Computed values

HfSnS2Se2 (P3m1) was studied in PBE+D3(BJ), where its V/N equals 23.6 A^3/atom.
Within PBE, MgGeN2 (P3m1) is found to have a V/N of 12.3 A^3/atom.
Within MACE-MPA-0 (machine-learned potential), YSmCuO$_{4}$ (I4mm, no. 107) is found to have a V/N of 13.1 A^3/atom.
Within PBE, GePb$_{2}$O$_{6}$ (C2, no. 5) is found to have a V/N of 13.9 A^3/atom.
Pb$_{2}$SiC$_{2}$ (R3m, no. 160) was studied in LDA, where its V/N equals 17.7 A^3/atom.
1T-PtSe2 (P-3m1) (at 3 GPa) was studied in vdW-DF-cx, where its V/N equals 19.8 A^3/atom. In experiments on PtSe2 (P-3m1) at ambient pressure, the volume is 20.18 Å³/atom (diffraction).
Within PBEsol, Ta2TiVC4 (Pmmm) (-1.6% biaxial strain in the (010) plane) is found to have a V/N of 10.0 A^3/atom.
Zr2Mo2C3Si (P63mc) (-2% uniaxial strain along [0001]) was studied in r2SCAN, where its V/N equals 12.8 A^3/atom.
Mg2Zn3O5 (R3m) was studied in MACE-MPA-0 (machine-learned potential), where its V/N equals 12.3 A^3/atom.
Within PBE, ScAlSi$_{2}$O$_{7}$ (C2, no. 5) is found to have a V/N of 10.7 A^3/atom.
Within SevenNet-0 (machine-learned potential), In$_{2}$TlScBr$_{6}$ (Fm$\bar{3}$m, no. 225) (at 8 gigapascals) is found to have a V/N of 29.6 A^3/atom.
Lu$_{2}$Ni$_{3}$Si$_{5}$ (Ibam, no. 72) was studied in r2SCAN, where its V/N equals 14.4 A^3/atom.